Computed values

Task: estimate the PBEsol result for Al2 O6 Sc1 Y1 (I-42m).
Answer: mean atomic volume 9.6 Å^3/atom

Q: What does PBE give for Fe3 O5 (Amm2) ([010], [100] shear strain component = +4.5%) (remark: doubtful)?
A: The DOS within ~0.4 eV of E_F is 0.727 states/eV per atom.

Task: estimate the PET-OMAD-S (machine-learned potential) result for a sheet of Ga3TeS2 (+0.75% uniaxial strain in its plane, at right angles to a shortest lattice vector).
Answer: strain-induced change in total energy 0.395 meV/atom and in-plane uniaxial stress (+ tensile, − compressive) 0.514 N/m

Task: estimate the PW91 result for ZrTiN2 (P-6m2).
Answer: calculated VBM–CBM gap 0.00 eV

Task: estimate the PET-MAD-S 1.6+D3(BJ) (machine-learned potential) result for Ga4Se3S (P3m1).
Answer: mean atomic volume 23.6 Å^3/atom

Task: estimate the PBE result for ScFe12B6 (R-3m).
Answer: formation energy per atom -0.26 eV per atom

Task: estimate the PBEsol result for rokühnite (H4FeO2Cl2) (+1.5% equibiaxial strain in (010), other strain components zero).
Answer: highest spin magnetic moment among all atomic sites 3.284 μ_B, strain-induced change in total energy 1.002 meV/atom and mean biaxial stress (tension positive) 0.863 GPa

Q: What does rev-vdW-DF2 give for ordered WSe0.5Te1.5 (P3m1) (-1.5% [1-100] uniaxial strain)?
A: The strain-induced change in total energy is 2.506 meV/atom and the uniaxial stress (tension positive) is -2.206 GPa.

Q: What does PBE give for PtBi2 (P31m) (+2.4% biaxial strain in the (0001) plane)?
A: The a-axis lattice constant is 6.850 Å, the cell parameter along the c axis is 6.133 Å, the calculated density is 12.26 g cm⁻³, the mean nearest-neighbour distance is 2.817 Å, the minimum distance from Bi to its nearest neighbors is 2.764 Å and the largest Bi–ligand distance in the first coordination shell is 2.873 Å.
Experimentally, unstrained PtBi2 (pyrite, Pa-3) has a density of 13.526 g/cm³ (298 K). Experimentally, unstrained PtBi2 (trigonal layered, noncentrosymmetric P31m) has a = 6.571, c = 6.171 Å (single crystal, single-crystal X-ray diffraction).

Task: estimate the r2SCAN result for ordered Sn0.25Si0.75 (P-4m2).
Answer: mean atomic volume 23.4 Å^3/atom

Q: What does r2SCAN give for ScNb3 (P2/m) (-3% uniaxial strain along [100])?
A: The calculated VBM–CBM gap is 0.00 eV.

Q: What does PBEsol give for CsCl-type CuZr (ε = +1.6% along [110], all other strain components zero)?
A: The mean nearest-neighbour distance is 2.792 Å, the minimum distance from Zr to its nearest neighbors is 2.792 Å and the largest Zr–ligand distance in the first coordination shell is 2.822 Å.

Q: What does RPBE give for Ti2Ru4IrAl3 (P4mm) (-1.6% biaxial strain in the (001) plane)?
A: The DOS within ~0.2 eV of E_F is 0.448 states/eV per atom.

Task: estimate the WC result for Mg1 S2 Se1 Zn2 (P3m1) (under biaxial strain of +1.5% in the (0001) plane).
Answer: calculated VBM–CBM gap 1.43 eV

Q: What does MACE-MPA-0 (machine-learned potential) give for Pt3 Zn5 (Pmm2) (under biaxial strain of -0.75% in the (001) plane)?
A: The strain-induced change in total energy is 0.925 meV/atom and the mean biaxial stress (tension positive) is -1.352 GPa.

Q: What does GFN1-xTB (tight binding) give for 3C-gallium monophosphide?
A: The mean atomic volume is 22.5 Å^3/atom.
Measurements on it find a volume of 20.24 Å³/atom (diffraction).